DFT results

Q: What does DFT (r2SCAN) give for intermetallic YAgSn in P6_3mc, no. 186?
A: The formation energy is -0.68 eV/atom.

Q: What does PET-OMAD-S (machine-learned potential) give for zinc-blende InSb in F-43m, no. 216?
A: The longitudinal speed of sound in a polycrystal is 3.751 km/s, the transverse speed of sound in a polycrystal is 2.032 km/s and the elastic Debye temperature is 207.2 K.
Measurements on InSb (F-43m) find a longitudinal speed of sound of 3.66 km/s (298 K), a transverse speed of sound of 1.91 km/s (293 K) and a Debye temperature of 206 K (calorimetric, limit T to 0 K).

Task: estimate the DFT-PBE result for rock-salt TiC (uniaxial strain ε = -1.5% along [111]).
Answer: volume 10.1 Å³/atom
As measured, unstrained TiC (Fm-3m) has a volume of 10.13 Å³/atom (diffraction).

Q: What does PET-OMAD-S (machine-learned potential) give for Al4AsP3 in P-43m, no. 215?
A: The longitudinal speed of sound in a polycrystal is 6.973 km/s, the transverse speed of sound in a polycrystal is 3.851 km/s and the elastic Debye temperature is 462.8 K.

Task: estimate the DFT (LDA) result for rock-salt MgSe.
Answer: Poisson's ratio (Hill average) 0.222, longitudinal speed of sound in a polycrystal 5.505 km/s, transverse speed of sound in a polycrystal 3.290 km/s and elastic Debye temperature 402.0 K

Q: What does DFT (r2SCAN) give for intermetallic LaZn5 in P6/mmm, no. 191?
A: The formation energy is -0.34 eV/atom.
Experimentally, it has a formation enthalpy of -188.4 kJ/mol (powder, 298 K, solution calorimetry in liquid tin).

Task: estimate the PET-OMAD-S (machine-learned potential) result for calcite-type CdCO3.
Answer: elastic constant C44 35.90 GPa, Poisson's ratio (Hill average) 0.341, longitudinal speed of sound in a polycrystal 5.431 km/s, transverse speed of sound in a polycrystal 2.667 km/s and elastic Debye temperature 395.8 K

Task: estimate the PET-OMAD-S (machine-learned potential) result for rock-salt LaAs in Fm-3m.
Answer: bulk modulus 79 GPa
In experiments on it, the bulk modulus is 92 GPa.